DFT results

orthorhombic Zr2ZnIn3 [Cmmm, No. 65]
functional: PBEsol with the coupling to phonons
electronic heat capacity coefficient γel: 8.11 mJ/(mol K²)

tetragonal Zr3Ru [P4/mmm, No. 123]
functional: r²SCAN
r2SCAN Fermi-surface spread of the superconducting gap Δk, including any spin-orbit correction: 58 %
clean-limit λL (r2SCAN, SOC-corrected where applicable): 52 nm
intrinsic coherence length ξ0 (r²SCAN, SOC-corrected where applicable): 150 nm
λ⟨ω²⟩ (r2SCAN, with any SOC correction): 184 meV²
Allen–Dynes logarithmic average frequency: 16.4 meV

orthorhombic Ti5Nb3 [Pmm2, No. 25]
functional: r²SCAN
maximum local magnetic moment: 0.92 μB
volume magnetization μ0M: 0.00 T
magnitude of the spin polarisation of the Fermi-level density of states: 0.00 %
energy of the lowest non-ferromagnetic order relative to the ferromagnetic state: -48 meV per magnetic atom

tetragonal V4Ga3 [I4/mmm, No. 139]
functional: r²SCAN
shear modulus: 70 GPa
elastic modulus: 174 GPa

chalcopyrite CuAlTe2
functional: r2SCAN's bands fitted to HSE06's (with spin-orbit coupling)
Eg of the adopted band structure in HSE06 with spin-orbit interaction: 2.05 eV

orthorhombic DyMoC2 [Pnma, No. 62]
functional: r²SCAN
shear modulus: 114 GPa
elastic modulus: 289 GPa

tetragonal KAg2SbS4 [I-42m, No. 121], (001) face
functional: r2SCAN+rVV10
remark: may be polar
specific surface energy: 0.72 J m⁻²

orthorhombic Ti4SiC2 [Cmcm, No. 63]
functional: r²SCAN
shear modulus: 123 GPa
elastic modulus: 304 GPa

hexagonal WRe3 [P-6m2, No. 187]
functional: r²SCAN
shear modulus: 65 GPa
elastic modulus: 185 GPa

triclinic Fe15O16 [P1, No. 1]
functional: Meep, on r2SCAN+U with the gap of HSE06
polarization extinction ratio (PER) of the wire grid at 248 nm: 15.8 dB
transmission of the wire grid at 248 nm: 59 %

cubic CsAu3Te3 [Pm-3n, No. 223], (110) face
functional: r2SCAN+rVV10
WF: 4.04 eV

tetragonal FeCo5Ga4 [P4/mmm, No. 123]
functional: r²SCAN
CIELAB a* − b*: -2.9

MgRh6As4 [P-6m2]
functional: r2SCAN, for the best-conducting or the mean polarisation
remark: above a zero of ε1 at 0.80 eV that is too damped to count
lowest plasmon energy for the most conductive or the average polarisation: 21.17 eV

tetragonal BaPbCl2F2 [P4/nmm, No. 129]
functional: r2SCAN+rVV10
V/N: 21.4 Å^3/atom

rhombohedral LiSmTe2 [R-3m, No. 166]
functional: r²SCAN
r2SCAN electronic dielectric constant: 7.62

monoclinic Hf2S3 [C2/m, No. 12]
functional: r²SCAN
mass density: 7.61 g/cm3
formation energy ΔEcp relative to the most competing phases: 5 meV per atom
cohesive energy of the solid: 6.08 eV per atom
total density of states (TDOS) at EF: 0.40 per eV per atom

Tl3NbO4 [P63]
functional: r2SCANh
V/N: 24.7 Å^3/atom

monoclinic SrCa3Sn4O12 [Pm, No. 6]
functional: r²SCAN
enthalpy of formation: -2.49 eV per atom

cubic Th3Ni3Sn4 [I-43d, No. 220]
functional: r2SCAN, for the best-conducting or the mean polarisation
remark: above a zero of ε1 at 1.16 eV that is too damped to count
lowest plasmon energy for the most conductive or the average polarisation: 14.46 eV

zinc-blende AlAs
functional: HSEsol
high-frequency dielectric constant: 8.20
frequency of the lowest-lying optic mode at the zone centre: 366 cm-1
frequency of the highest optical mode at the Γ point (LO–TO splitting included): 407 cm-1
experiment: electronic permittivity = 8.16

monoclinic SmGd3Al4O12 [Pm, No. 6]
functional: r²SCAN
V/N: 10.4 Å^3/atom

xenotime-type LuAsO4
functional: HSE06
calculated band gap: 5.98 eV

hexagonal YPdIn [P-62m, No. 189]
functional: r²SCAN
enthalpy of formation: -0.90 eV per atom

SrAl2As2O7 [R32]
functional: r²SCAN
enthalpy of formation: -2.53 eV per atom